Calculated properties

crystal, symmetry, case, functional, remark, result, experiment
hexagonal InAu2Sb, P-6m2, -, DFT (PBE), -, mean atomic volume 23.6 A^3/atom, -
orthorhombic Sc2InYN4, Cmmm, -, PET-OMat-S (machine-learned potential), -, lowest Γ-point phonon frequency excluding acoustic modes (imaginary reported as negative) 112.7 cm-1, -
zinc-blende CdTe, F-43m, at 3 GPa, PBE0, -, calculated E_gap 2.39 eV, "CdTe (zinc blende, F-43m) at ambient pressure: band gap = 1.5 eV"
tetragonal Cu2RhPt, P4mm, -, DFT (PBEsol), -, ⟨ρλ⟩ (orientational average) 7.084 10⁻¹⁶ Ω m²; ab-plane ρ × λ 6.029 10⁻¹⁶ Ω m²; c-axis resistivity scaling figure of merit (ρ0λ) 10.89 10⁻¹⁶ Ω m²; ν_VRH 0.333; vL (polycrystal) 4.918 km s⁻¹; S-wave velocity of the polycrystalline material 2.462 km s⁻¹, -
tetragonal CoAl3, P4/mmm, -, PET-OMAD-S (machine-learned potential), without LO-TO splitting, highest Γ-point phonon frequency 311 cm-1, -
cubic Ta3InC, Pm-3m, -, DFT-LDA, without LO-TO splitting, highest Γ-point phonon frequency 671 cm-1, -
GaAlN2, P3m1, +1.2% biaxial strain in the (0001) plane, DFT (PBEsol), -, C13 91.97 GPa; C33 353.4 GPa; C44 99.62 GPa; total energy per atom referenced to zero strain 4.029 meV/atom; avg. in-plane stress (+ = tension) 5.086 GPa; ν_VRH 0.246, -
β-tin Si, -, -, vdW-DF-cx, -, DOS within ~0.2 eV of EF 0.359 states/eV per atom; average Fermi velocity 12.59 10⁵ m/s; total energy with respect to the diamond structure 219.0 meV/atom, -
hexagonal ZnTiO3, -, -, DFT (PBEsol), -, C33 261.9 GPa; C44 39.62 GPa; ν_VRH 0.358; vL (polycrystal) 7.197 km s⁻¹; S-wave velocity of the polycrystalline material 3.382 km s⁻¹; Debye temperature from elastic wave velocities 521.5 K, -
tetragonal Ta2PtAl5, P4/mmm, -, r2SCAN+D3(BJ), -, calculated E_gap 0.00 eV, -
rock-salt LiCl, Fm-3m, +3.6% biaxial strain in the (001) plane, DFT-LDA, doubtful, orientationally averaged effective hole mass (harmonic average) 1.099 mₑ, -
tetragonal Al3P2As, I-4m2, -, DFT (PBEsol), -, lattice parameter a 3.920 Å; c lattice constant 16.60 Å; mass density 2.836 g/cm^3; mean distance to the closest neighbouring atom 2.389 Å, -
tetragonal Ni2Si, I4/mmm, -, DFT-LDA, -, DOS within ~0.2 eV of EF 0.387 states/eV per atom; average Fermi velocity 6.781 10⁵ m/s, -
HgF2, Fm-3m, "-2.4% uniaxial strain along [111], other dimensions held", DFT (PBEsol), -, "total energy per atom referenced to zero strain 3.815 meV/atom; uniaxial stress (+ tensile, − compressive) -3.089 GPa", -
B2 MgLa, Pm-3m, -2% uniaxial strain along [001], DFT-LDA, -, mean atomic volume 28.7 A^3/atom, unstrained MgLa (Pm-3m): volume = 31.29 Å³/atom (diffraction)
C14 CaMg2, -, -, DFT (PBEsol), -, incompressibility 32 GPa, "bulk modulus = 31.5 GPa (single crystal, Hill average of measured single-crystal elastic constants)"